When BAl3P3As (Pm) is calculated with mTASK, the hole eff. mass (directional harmonic avg.) is 0.398 m_0.

When Ta₃W₂Mo (Cmm2) is calculated with GGA-PBEsol, the ρ(300 K) is 8.4 μΩ·cm.

We ran r²SCAN on V₂InN (P6₃/mmc) and found that its volume per atom is 13.0 Å³/atom.

We ran HISS on Heusler TiRu2Ga (Fm-3m) and found that its volume per atom is 13.6 Å³/atom.

When CrGeF₆ (R3̄) is calculated with HSE06, the CBM effective mass is 0.66 m_0.

We ran r2SCAN0 on CdZnSe2 (P-4m2) and found that its calculated bandgap energy is 2.76 eV. When CdZnSe2 (alloy, F-43m) is measured, the band gap is 2.1 eV (experimental value quoted from Adachi's 2009 compilation).

When A15 Mo₃Al is calculated with TM, the volume per atom is 15.1 Å³/atom.

We ran r2SCAN+D3(BJ) on Cu2MoBr6 (R-3) (+1.2% biaxial strain in the (0001) plane) and found that its unit cell dimension a is 6.646 Å, its lattice constant c is 18.41 Å, its theoretical density is 4.968 g/cm^3, its mean NN distance is 2.374 Å, its shortest center-to-vertex distance in the Mo coordination polyhedron is 2.572 Å and its longest Mo–neighbour distance in the first coordination sphere is 2.572 Å.

We ran HSE06 on BaCdIn3 (I-4m2) and found that its volume per atom is 29.6 Å³/atom.

When GeSi₂ (I4̄m2) (-2% (001) biaxial strain) is calculated with rMGGAC, the calculated smallest direct gap is 1.234 eV.

We ran PET-MAD-S 1.6 (machine-learned potential) on CsTlSnF₆ (P312) and found that its B0 is 17 GPa.

We ran PET-OMat-S (machine-learned potential) on La₂NiZnC (P4/mmm) and found that its volume per atom is 21.2 Å³/atom.

When Ga5AlP2As4 (R3) (+2.4% uniaxial strain along [1-100]) is calculated with LDA, the calculated bandgap energy is 0.63 eV.

We ran LDA on LiIrBi2O6 (R3) and found that its ΔHf is -1.51 eV atom⁻¹.

When Ba₄Zr₃PbO₁₂ (Im3̄m) (under uniaxial strain of -0.8% in the [111] direction) is calculated with SevenNet-l3i5 (machine-learned potential), the energy relative to the unstrained structure is 0.597 meV atom⁻¹ and the σ (uniaxial, tension positive) is -1.533 GPa.

We ran GGA-PBEsol on hexagonal K₃Bi (P6₃/mmc) (remark: without LO-TO splitting) and found that its highest optical phonon frequency at Γ is 124 1/cm.

We ran HSE06 on MgGa₂Se₄ (P4̄2m) and found that its calculated bandgap energy is 2.22 eV. Measurements on MgGa2Se4 (defect chalcopyrite-like, tetragonal, I-4) find a band gap of 2.96 eV (powder, 300 K, UV-Vis-NIR diffuse reflectance).

When ZnZrF₆ (R3̄) (uniaxially strained by +1.6% along [0001], zero transverse strain) is calculated with HSE06, the calculated smallest direct gap is 8.788 eV.

We ran rVV10 on CuCN (R3m) and found that its calculated bandgap energy is 2.31 eV.

When HfAu₄Zn (Cmmm) is calculated with r²SCAN, the electron-phonon coupling constant λ is 0.426 and the mean free path of electrons at room temperature is 8.514 nm.

We ran HSE06 on YScS₂ (P4/mmm) (remark: doubtful: it includes the strain energy of another functional's geometry) and found that its ScS–YS mixing energy (Fm3̄m endmembers as reference) is 39.73 meV atom⁻¹.

When Mo₃Cr (Immm) is calculated with r²SCAN, the mean density of states in a window of roughly ±0.2 eV centred on EF is 0.613 states/eV per atom and the average electron speed at the Fermi level is 6.373 10⁵ m/s.

When Ba2GaSbO6 (Fm-3m) is calculated with MACE-MPA-0+D3(BJ) (machine-learned potential), the vL (polycrystal) is 5.989 km/s, the polycrystalline transverse sound velocity is 3.393 km/s and the elastic Debye temperature θD is 473.3 K.

We ran GGA-PBEsol on wolframite-type InVO4 (P2/c) and found that its unit cell dimension a is 4.734 Å, its b is 5.632 Å, its lattice constant c is 4.931 Å, its theoretical density is 5.808 g/cm^3, its mean NN distance is 1.834 Å and its interaxial angle β in the conventional cell is 92.09 degrees. Experiment gives InVO4 (phase not stated) a density of 4.61 g/cm³ (crystalline phase).